Computed values

With r²SCAN, we obtain for SrZnNBr (No. 166) a cell volume per atom of 18.9 A^3/atom.

Calculations on Nb₃W₃Ge₂Si (No. 189) with MACE-MPA-0 (machine-learned potential) yield a cell volume per atom of 15.9 A^3/atom.

Calculations on CuAgAl₂Se₄ (No. 82) with r²SCAN yield a cell volume per atom of 23.0 A^3/atom.

With mBEEF, we obtain for V₂CIn (No. 194) a cell volume per atom of 13.2 A^3/atom.

With PET-OMat-S (machine-learned potential), we obtain for AgCuZn₂ (No. 119) a cell volume per atom of 14.6 A^3/atom.

With LDA, we obtain for CsLi₂Cl₃ (No. 115) a cell volume per atom of 23.1 A^3/atom.

With r2SCAN+D3(BJ), we obtain for ordered Sc₀.₄In₀.₄Al₀.₂N (No. 160) a cell volume per atom of 11.1 A^3/atom.

Calculations on HfSnPtSe6 (R3) (+2.4% biaxial strain in the (0001) plane) with r2SCAN+rVV10 yield a cell volume per atom of 25.4 A^3/atom.

Calculations on VW₂C₂ (No. 71) with HSE12s+SOC yield a cell volume per atom of 10.9 A^3/atom.

With PET-MAD-S 1.6 (machine-learned potential), we obtain for Pd2InF8 (C2/m) a cell volume per atom of 13.6 A^3/atom.

Calculations on Sr3Cr2O6 (I4/mmm) with r²SCAN yield a cell volume per atom of 13.6 A^3/atom.

With CAM-B3LYP, we obtain for AgHg2AlSe4 (I-42m) a cell volume per atom of 27.3 A^3/atom.

When unstrained CrSi2 (P6422) is measured, the volume is 12.02 Å³/atom (diffraction). With r²SCAN, we obtain for C40 CrSi2 (P6222) (-1.5% biaxial strain in the (0001) plane) a cell volume per atom of 11.3 A^3/atom.

With PBEsol, we obtain for NaAgLiSb (P63mc) (+0.5% biaxial strain in the (0001) plane) a cell volume per atom of 21.5 A^3/atom.

Calculations on VCoGe (No. 194) with vdW-DF3-opt1 yield a cell volume per atom of 12.1 A^3/atom.

With SCAN, we obtain for ordered Sn₀.₂₅Si₀.₇₅ (No. 156) (at 2 GPa) a cell volume per atom of 22.8 A^3/atom.